Computed values

cubic RbKNaSb (space group F-43m, cubic) by WC => volume 34.1 Å³ per atom
rhombohedral AuBi₂Sb (space group R-3m, rhombohedral), (11-20)-oriented surface, 10.7 Å thin film by PBEsol => work function 4.34 eV
rhombohedral YBiO₃ (space group R-3, rhombohedral), (0001)-oriented surface, 14.8 Å thin film by HSE06 => calculated band gap 3.78 eV [measured: YBiO3 (defective fluorite-type cubic, Fm-3m): smallest direct gap 3.6 eV (film, spectroscopic ellipsometry and optical transmission)]
trigonal Sr₃As₂ (tristrontium diarsenide) (space group P-3m1, trigonal) by PBEsol (remark: without LO-TO splitting) => top optical phonon 160 cm⁻¹
tetragonal IrAl₃ (space group P4₂/mnm, tetragonal), substitutional iron impurity at the iridium site, substitution level 1/8 by vdW-DF2 => substitution energy 0.84 eV
tetragonal CaLaSe₂ (space group I4₁/amd, tetragonal), substitutional phosphorus impurity at the selenium site, substitution level 1/16 by r2SCAN => lattice constant a 6.032 Å, lattice constant c 12.03 Å, mean distance from the doped site to its 6 nearest neighbours 2.924 Å, change in volume per atom -0.027 %
MgZrZn2, (110) film, about 12 Å thick, with Ag for the outermost Mg by HSE06 => calculated band gap 0.00 eV
tetragonal MgTiAu₄ (space group P4/mmm, tetragonal), (110)-oriented surface, 4.8 Å thin film by r2SCAN => work function 4.52 eV
triclinic Ca₃Ni₂Ga₃ (space group P-1, triclinic), neutral calcium vacancy defect (14-fold site), supercell of 32 atoms by PBEsol => density of states within about 0.4 eV of the Fermi level 0.570 states/eV per atom
cubic Mo₁₂CoIr₃ (space group Fm-3, cubic) by r2SCAN => energy of formation -0.05 eV per atom
tetragonal Mo₂FeB₂ (molybdenum iron boride) (space group P4/mbm, tetragonal) by r2SCAN => density of states within about 0.4 eV of the Fermi level 0.467 states/eV per atom, spin polarisation near the Fermi level 3.76 %, largest spin moment on one atom 2.228 μB
Ba₂Zn, (110)-oriented film, t ≈ 12 Å, outermost Ba atoms replaced with Sr by r2SCAN => work function 2.70 eV
monoclinic LaSeO₃F (space group P2₁/m, monoclinic), (010)-oriented surface, 3.7 Å thin film by r2SCAN => surface energy 0.49 J/m²
orthorhombic MgCdZnSe₃ (space group Imm2, orthorhombic), (010)-oriented surface, 4.2 Å thin film by r²SCAN+D3(BJ) => surface energy 0.48 J/m²
MgAg2SnTe2Se2 (space group Fmm2) by HSE12s => calculated band gap 0.74 eV
Fe3Ga2 (space group R-3m), (10-11) surface, 13.5 Å film by HSE12 (remark: doubtful: it includes the strain energy of another functional's geometry) => surface energy 1.24 J/m²
triclinic Bi₂Se₃ (bismuth triselenide) (space group P-1, triclinic), neutral copper at an interstitial site, supercell of 30 atoms by LDA => calculated widest gap near the Fermi level 0.718 eV, calculated gap between filled and empty levels 0.000 eV [measured: undoped Bi2Se3 (quintuple-layer structure, R-3m): band gap 0.3 eV (ARPES)]
In4Se3S (space group P3m1), neutral H interstitial, 32-atom cell, from the pure elements by LDA (remark: doubtful: it includes the strain energy of another functional's geometry) => defect formation energy 1.11 eV
tetragonal PtNi₄ (space group I4/m, tetragonal), (110)-oriented surface, 4.0 Å thin film by PBEsol+SOC => net moment 0.63 μB per atom
hexagonal Ni₃Sn (space group P6₃/mmc, hexagonal) by PET-OMat-S (machine-learned potential) => volume 12.9 Å³ per atom [measured: volume 12.89 Å³/atom (diffraction)]
tetragonal Ti₄Mo₂CoNi (space group I4/mmm, tetragonal) by r2SCAN => density 7.200 g/cm³, mean distance to the nearest neighbour 2.647 Å, lattice constant a 4.361 Å, lattice constant c 12.15 Å, mean distance from Ni to its 8 nearest neighbours 2.637 Å, mean distance from Co to its 8 nearest neighbours 2.637 Å
triclinic Cd₅Zn₂STe₆ (space group P1, triclinic), substitutional bismuth impurity at the tellurium site (site 6 of 6), substitution level 1/12 by PBEsol => calculated widest gap near the Fermi level 0.408 eV, calculated gap between filled and empty levels 0.000 eV
Sr₂CaAg₆, (10-10)-oriented film, film thickness ca. 7 Å, Miller–Bravais indices {11-20} in the underlying hexagonal lattice by HSEsol (remark: doubtful: the k-mesh, or the interpolation on it, may be too coarse) => density of states within about 0.2 eV of the Fermi level 0.250 states/eV per atom
cubic Ag₃AsO₄ (silver orthoarsenate) (space group P-43n, cubic), substitutional aluminum impurity at the silver site, doped with 16.7% aluminum by optB88-vdW (remark: doubtful: the average over energy may be far from the value at the Fermi level itself, and can even change the other way) => density of states within about 0.4 eV of the Fermi level 0.282 states/eV per atom
tetragonal PdZnIn₄ (space group P4/mmm, tetragonal), (101)-oriented surface, 14.8 Å thin film by r2SCAN => mean distance to the nearest neighbour 2.753 Å, distance between the film's outermost nuclei 12.92 Å, shortest distance between two atoms 2.710 Å
Zr4V8W4CN7 (space group Fmm2) by PBEsol => volume 11.7 Å³ per atom
tetragonal LiSrBi (space group P4/nmm, tetragonal) by PET-MAD-S 1.6 (machine-learned potential) => volume 29.4 Å³ per atom
tetragonal RuPtNi₂Al₂ (space group P4mm, tetragonal), neutral aluminum-on-nickel antisite defect (13-fold site), supercell of 24 atoms by r2SCAN => mean outward shift of the defect site's first shell of neighbours 0.030 Å, largest shift of a host atom 0.110 Å
tetragonal ordered InP₀.₈Sb₀.₂ (space group I-4, tetragonal) by r2SCAN => energy of formation -0.33 eV per atom
Sb2SeTe2 (space group P2/m) by rev-vdW-DF2 => bulk modulus 29 GPa [measured: Sb2SeTe2 (R-3m): bulk modulus 44 GPa (powder, high-pressure X-ray diffraction)]
tetragonal Sc₂Ag₃ (space group I4/mmm, tetragonal), (110)-oriented surface, 9.8 Å thin film by PBEsol => work function 4.00 eV
stannite copper cadmium germanium selenide (space group I-42m, tetragonal), substitutional antimony impurity at the cadmium site, substitution level 1/5 by r²SCAN0 => calculated gap between filled and empty levels 1.650 eV, net spin moment of the cell 1 μB, largest spin moment on one atom 0.335 μB